Calculated properties

In the lab, Mg0.5Zn0.5O (alloy, P63mc) shows a band gap of 4.5 eV (film). When ordered Mg₀.₅Zn₀.₅O (P3m1) is calculated with LDA, the calculated width of the largest electronic gap close to EF is 1.722 eV and the calculated highest occupied to lowest unoccupied eigenvalue gap is 1.722 eV.
We ran PBEsol on a neutral missing cerium atom (V(Ce)) in ceria (CeO₂) (24 atoms per supercell) and found that its total magnetic moment per cell is 4 μ_B and its largest on-site spin moment is 0.355 μ_B.
We ran RPBE on In3Ga2P3As2 (Imm2) and found that its calculated electronic band gap is 0.39 eV.
In experiments on KNiO9P3 (R3), a = 10.09, c = 6.975 Å. When KNiO₉P₃ (R3) is calculated with PBE, the cell parameter a is 10.20 angstrom and the c is 7.086 angstrom.